YbNi2P2 (I4/mmm): calculated and measured properties

Lattice constant a. Calculations give 3.834 Å with DFT-r2SCAN. Measurements give 3.833 Å.

Lattice constant c. Calculations give 9.327 Å with DFT-r2SCAN. Measurements give 9.325 Å.